Computed values

formula	symmetry	case	functional	remark	result	measured
orthorhombic ordered W0.25Mo0.75Te2	Pmm2	ε_[001] = +1%, uniaxial	rev-vdW-DF2	-	maximum first-shell bond length around tellurium 2.741 Å; average strain perpendicular to the loading direction -0.219 %	-
fluorite-type strontium dichloride	-	-	GW (G0W0 from PBE)	-	calculated bandgap energy 7.79 eV	band gap = 7.5 eV
TiSO5	Pnma	-1% uniaxial strain along [010]	DFT (PBEsol)	-	calculated smallest direct gap 2.176 eV	-
BaSrTi2O6	Amm2	-1.5% uniaxial strain along [001]	PET-MAD-S 1.6 (machine-learned potential)	-	total energy per atom referenced to zero strain 1.060 meV atom⁻¹; axial stress under uniaxial loading (tensile positive) -1.943 GPa	-
cubic RuCoAl2	Fm-3m	-	MACE-MPA-0 (machine-learned potential)	-	volume per atom 12.6 Å³/atom	-
rhombohedral scandium orthoaluminate	R3m	-	TPSS	-	heat of formation -3.09 eV atom⁻¹	-
orthorhombic LaCoAl4	Pmma	-	DFT (PBEsol)	-	cell parameter a 7.627 Å; unit-cell parameter b 4.027 Å; c 6.924 Å; mass per unit volume 4.775 g/cm3; ⟨d_NN⟩ 2.535 Å; minimum distance from Co to its nearest neighbors 2.293 Å	a = 7.701, b = 4.082, c = 7.023 Å (diffraction, on the paper's own axes), density = 4.61 g/cm³ (orthorhombic)
rhombohedral silver hydrogen difluoride	R-3m	using the NaHF2 cell parameters	DFT (PBE)	-	static dielectric constant κ 5.7	-
MnPd2Al	I4/mmm	-	hybrid DFT (HSE06)	not the ground state	net spin moment 0.00 μB/atom	-
orthorhombic MgPbS2	Pmmn	ε_[100] = -2%, uniaxial	DFT (PBEsol)	-	maximum first-shell bond length around sulfur 3.043 Å; average strain perpendicular to the loading direction 0.561 %	-
Ho	P63/mmc	-	MS2	-	average DOS within approximately ±0.2 eV of the Fermi level 4.971 states/eV per atom; mean Fermi velocity ⟨v_F⟩ 0.906 10⁵ m/s; spin polarisation near the Fermi level -64.24 %; maximum atom-resolved spin moment 3.538 μB	ordered moment = 9.5 μB (hexagonal, for Ho, neutron diffraction)
CsCl-type MgAg	-	-	PBEsol+D3(BJ)	-	average DOS within approximately ±0.2 eV of the Fermi level 0.264 states/eV per atom; mean Fermi velocity ⟨v_F⟩ 13.39 10⁵ m/s	-
trigonal MoNbN	P3m1	-	MACE-MPA-0 (machine-learned potential)	-	heat of formation -0.50 eV atom⁻¹	-
CoCuSi2	Pmn21	-2.25% biaxial strain in the (100) plane	DFT (PBE)	-	average DOS within approximately ±0.2 eV of the Fermi level 0.344 states/eV per atom; total energy per atom referenced to zero strain 6.512 meV atom⁻¹	-
orthorhombic TBCCO-2201	Cmce	-2.4% (001) biaxial strain	PBE+D3	-	average DOS within approximately ±0.4 eV of the Fermi level 0.155 states/eV per atom; total energy per atom referenced to zero strain 9.023 meV atom⁻¹; mean biaxial stress (tension positive) -3.787 GPa	-
rhombohedral zinc silicon nitride	R3m	-	MACE-MPA-0+D3(BJ) (machine-learned potential)	-	lowest zone-center optical phonon frequency (negative if imaginary) 152.4 cm⁻¹	-
NbWTi2O8	P2/m	-2% biaxial strain in the (010) plane	RPBE	-	average DOS within approximately ±0.4 eV of the Fermi level 0.535 states/eV per atom	-
trigonal carborundum	P3m1	+1.5% (0001) biaxial strain, out-of-plane dimension fixed	PET-OMat-S (machine-learned potential)	-	total energy per atom referenced to zero strain 8.231 meV atom⁻¹; mean biaxial stress (tension positive) 8.085 GPa	-
orthorhombic TiTaRuCo	Pmmm	using the TiTaRuAl cell parameters	DFT (PBEsol)	-	average DOS within approximately ±0.2 eV of the Fermi level 1.175 states/eV per atom; mean Fermi velocity ⟨v_F⟩ 2.896 10⁵ m/s; spin polarisation near the Fermi level -25.01 %; maximum atom-resolved spin moment 1.322 μB; ħω_p (directional average) 5.119 eV; ⟨ρλ⟩ (orientational average) 7.572 10⁻¹⁶ Ω m²	-
monoclinic Ti3VO8	C2/m	-0.75% (100) biaxial strain	MACE-MPA-0 (machine-learned potential)	-	total energy per atom referenced to zero strain 1.078 meV atom⁻¹; mean biaxial stress (tension positive) -2.169 GPa	-
tetragonal Ca2SrZr3O9	P4/mmm	-	DFT (PBEsol)	doubtful: it includes the strain energy of another functional's geometry	heat of formation -3.25 eV atom⁻¹	-
tetragonal Cs2HgO2	I4/mmm	-	DFT (PBEsol)	-	calculated bandgap energy 2.03 eV	-
orthorhombic PbCdTe2	Pmn2_1	-	DFT (PBE)	-	heat of formation -0.34 eV atom⁻¹	-
Mo2CoPdSi2	R-3m	-	DFT (PBEsol)	-	mass per unit volume 7.402 g/cm3; ⟨d_NN⟩ 2.407 Å; cell parameter a 4.147 Å; c 18.68 Å; average of the 8 shortest interatomic distances from the Pd site 2.496 Å	-